Simulation summary

Crystal	Space group	Case	Functional	Result	experiment
hexagonal TiBaO3	-	-	hybrid DFT (HSE06)	computed band gap 3.36 eV	TiBaO3 (P4mm): band gap 3.1 eV (bulk)
(1 0 0)-oriented Pt2Ca3Si2 surface	Pbcm	-	DFT (r2SCAN)	surface energy 0.99 J/m²	-
CdTlI3	Pnma	-	hybrid DFT (HSE06)	computed band gap 3.01 eV	-
(0 0 1)-oriented Mg2Na3F7 surface	I4/mmm	-	r²SCAN+rVV10	surface energy 0.54 J/m²	-
Zr3TiO	Pm-3m	-	DFT (r2SCAN)	net moment 0.00 μB per atom	-
SnO2	P-3m1	-	DFT (r2SCAN)	energy of formation -1.64 eV per atom	SnO2 (tetragonal, P42/mnm): formation enthalpy -577.63 kJ/mol (298 K)
Cd(C4H3O2N2)Cl·H2O	P21/c	-	derived from HSE06, and from the study of self-trapping (r²SCAN+rVV10, with the carrier's self-interaction removed), with any spin-orbit correction	computed band gap, with any spin-orbit shift, less the depth of the self-trapped hole's level 3.86 eV	-
CrB-type CaSi	Cmcm	-	DFT (r2SCAN)	volume 23.7 Å³ per atom	volume 24.22 Å³/atom (diffraction)
Tm2S3	P21/m	substitutional Cd impurity at the Tm site (Cd_Tm)	the study of a defect (r²SCAN, against HSE06's band edges, with one trapped carrier's self-interaction removed)	defect's formation energy in mid-gap, under the growth that favours it 0.71 eV	-
V2Ti2C3	C2/m	dilute O dopant	DFT (r2SCAN)	heat of solution of O on C's site -4.62 eV; heat of solution of O on C's site at saturation 0.67 eV; change of volume by one atom of O on C's site -1.4 Å³	-
(0 0 1)-oriented orthorhombic HfCaO3 surface	Pnma	-	the study of adsorption in HSE06 (starting from r²SCAN's structures)	adsorption energy of F by HSE06 0.48 eV	-
Zn7Au2Cu2	C2/m	-	DFT (r2SCAN)	computed band gap 0.00 eV	-
PtAgTe4	P2/m	-	DFT (r2SCAN)	net moment 0.00 μB per atom	-
InAuTe2	I-42m	-	DFT (r2SCAN)	shear modulus 8 GPa; Young's modulus 21 GPa	-
(1 1 2)-oriented Ga4Ti2Tb surface	I4/mmm	-	DFT (r2SCAN)	surface energy 1.46 J/m²	-
Sc4Ga2O9	P21/c	-	the study of doping limits (r²SCAN, against HSE06's band edges)	p-type doping limit above the valence-band top 2.20 eV	-